Task: estimate the r2SCAN+rVV10 result for MnPS3 (C2/m) (remark: not the ground state).
Answer: volume 21 Å³ per atom

Task: estimate the r²SCAN result for HfNbCN (P4/mmm).
Answer: near-Fermi-level density of states (DOS, window half-width ≈ 0.4 eV) 0.351 states/eV per atom

Task: estimate the rev-vdW-DF2 result for a 2D slab of MnSnCl6 (R3) (2 layers thick) (remark: doubtful: the reference from which the result counts may be unsound).
Answer: EA 5.4 eV

Q: What does LAK give for a (11-20)-oriented slab of CdHgS2 (thickness ≈ 8 Å, indexed as {110} in the underlying cubic cell, Te substituted for the outermost S)?
A: The VBM depth below vacuum is 5.0 eV.

Q: What does DFT-LDA give for ZrNi5 (F-43m) (remark: doubtful)?
A: The near-Fermi-level density of states (DOS, window half-width ≈ 0.4 eV) is 1.065 states/eV per atom.

In the lab, undoped ZrTiO4 (alloy, Pbcn) shows a band gap of 3.65 eV (diffuse reflectance at room temperature).
Q: What does HSE03 give for a vanadium atom occupying a Ti lattice site in ZrTiO4 (C2/m) (site fraction 1/6) (remark: doubtful)?
A: The calculated largest gap near EF is 3.187 eV.

Q: What does PET-OMat-S (machine-learned potential) give for TiTa3NbC5 (Imm2)?
A: The bulk elastic modulus is 299 GPa.

Q: What does optB88-vdW give for a 2D slab of GeSb2Se2Te2 (R3m) (1 monolayer) (remark: doubtful: it includes the strain energy of another functional's geometry)?
A: The formation energy from the elements is -0.1 eV per atom.